{"formula": "CoSi2", "sg": "No. 140", "case": "under 3 GPa", "observed": "CoSi2 (Fm-3m) at ambient pressure: volume = 12.87 Å³/atom (diffraction)", "xc": "PBEsol", "volume per atom [Å³/atom]": 12}
{"formula": "Hf6NiPt", "sg": "No. 200", "xc": "PET-OMat-S (machine-learned potential)", "volume per atom [Å³/atom]": 19}